DFT results

PET-OMAD-S (machine-learned potential) predicts that NbSi3C2Ge2 [Cmm2] has a lowest Γ-point phonon frequency excluding acoustic modes (imaginary reported as negative) of -136.7 1/cm.

DFT-PBE gives CoNi2Si6 [P-3m1] a length of lattice vector a of 3.820 Å, a unit-cell parameter c of 9.333 Å, a crystal density of 4.854 g/cc, a mean nearest-neighbour distance of 2.314 Å, a shortest Co–X distance (X in the first shell) of 2.286 Å and a largest Co–ligand distance in the first coordination shell of 2.323 Å.

CHGNet 0.3.0 (machine-learned potential) predicts that cubic ScNiBi [No. 216] (at the lattice parameters of ScNiSb) has a K0 of 106 GPa.

DFT-PBE predicts that cubic Cr (chromium metal) [No. 229] has a mean density of states in a window of roughly ±0.2 eV centred on EF of 0.687 states/eV per atom, an average vF of 5.233 10⁵ m/s, an arithmetic mean of the Voigt and Reuss shear moduli of 126.1 GPa, a polycrystalline Young's modulus (Hill) of 327.0 GPa, a second-order elastic constant C11 of 497.5 GPa and a second-order elastic constant C12 of 152.7 GPa. As measured, it has a shear modulus of 115.4 GPa, a Young's modulus of 279 GPa (bcc), a C11 of 350 GPa (single crystal, 300 K) and a C12 of 67.8 GPa (bcc, single crystal, 298 K).

DFT-r2SCAN gives tetragonal ordered Hf0.5Ti0.5V2H4 [No. 82] (external pressure of 4 GPa) a volume of 7.6 Å³ per atom.

DFT (LDA) gives hexagonal GaBNP [No. 187] (remark: without LO-TO splitting) a highest Γ-point phonon frequency of 963 1/cm.

DFT-PBE gives tetragonal AlPt2 [No. 139] a lowest Γ-point phonon frequency excluding acoustic modes (imaginary reported as negative) of 66.23 1/cm.

DFT-PBEsol predicts that VTiSi [F-43m] has a mean density of states in a window of roughly ±0.2 eV centred on EF of 1.090 states/eV per atom, an average vF of 3.211 10⁵ m/s, a spin polarization ratio near the Fermi energy of -29.56 %, a maximum spin magnetic moment on a single atom of 2.210 Bohr magnetons, a free-carrier plasma energy averaged over all directions of 4.631 eV and a (ρλ)_avg over directions of 8.705 10⁻¹⁶ Ω m².

DFT-PBEsol gives cubic ordered Sr0.25Ca0.75F2 [No. 221] (ε_[111] = +3%, uniaxial) a volume of 14.1 Å³ per atom.

PBE+U gives monoclinic CuZn2Mn9O16 [No. 5] a maximum spin magnetic moment on a single atom of 4.540 Bohr magnetons.

DFT-PBEsol gives NaCl-type scandium monosulfide a mean density of states in a window of roughly ±0.2 eV centred on EF of 0.504 states/eV per atom, an average vF of 7.543 10⁵ m/s, an arithmetic mean of the Voigt and Reuss shear moduli of 59.20 GPa, a polycrystalline Young's modulus (Hill) of 151.0 GPa, a second-order elastic constant C11 of 274.2 GPa and a second-order elastic constant C12 of 30.99 GPa.

DFT-r2SCAN gives trigonal Sc3GaAs4 [No. 156] a lowest Γ-point phonon frequency excluding acoustic modes (imaginary reported as negative) of 44.96 1/cm.

DFT-PBE predicts that orthorhombic In2AlAs2Sb [No. 44] (+2.4% biaxial strain in (010), no Poisson relaxation) has an energy difference ΔE with respect to the unstrained lattice of 11.88 meV per atom and a mean in-plane stress σ∥ (positive = tensile) of 2.504 GPa.

DFT-PBE gives orthorhombic WTiO4 [No. 65] a volume of 11.1 Å³ per atom.

PET-OMat-S (machine-learned potential) predicts that trigonal FeSe2 (iron diselenide) [No. 164] (remark: not the ground state; doubtful: it includes the strain energy of another functional's geometry) has a ΔE relative to Pnnm of 134.5 meV per atom.

PET-OMat-S (machine-learned potential) gives trigonal PdAuSn2 [No. 164] (ε_[0001] = +0.75%, uniaxial) an energy difference ΔE with respect to the unstrained lattice of 0.249 meV per atom and a uniaxial normal stress (compression negative) of 0.442 GPa.

PBE+U predicts that orthorhombic Ca2FeNiO5 [No. 46] has a volume of 12.4 Å³ per atom.

PET-MAD-S 1.6+D3(BJ) (machine-learned potential) gives orthorhombic BiSc2N3 [No. 71] a formation energy of -1.19 eV/atom.

PET-OMat-S (machine-learned potential) gives rhombohedral ordered PbSe0.5Te0.5 [No. 166] a formation energy of -0.49 eV/atom.

HSE06@PBE gives Ga4TeSeS2 [P3m1] (+0.8% biaxial strain in the (0001) plane) a computed Eg (direct) of 0.859 eV.

PET-OMat-S (machine-learned potential) predicts that tetragonal TiAgGe [No. 139] has a second-order elastic constant C44 of 37.27 GPa.

vdW-DF-cx gives Ag3SBr [R3] an electron effective mass of 0.20 m_e.

DFT-PBEsol gives tetragonal ordered Hf0.5Zr0.5O2 [No. 115] (external pressure of 6 GPa) (remark: without LO-TO splitting) a highest Γ-point phonon frequency of 677 1/cm.

DFT-PBE gives Cd5Zn3Te8 [Cm] a hole effective mass (harmonic mean over directions) of 0.157 m_e.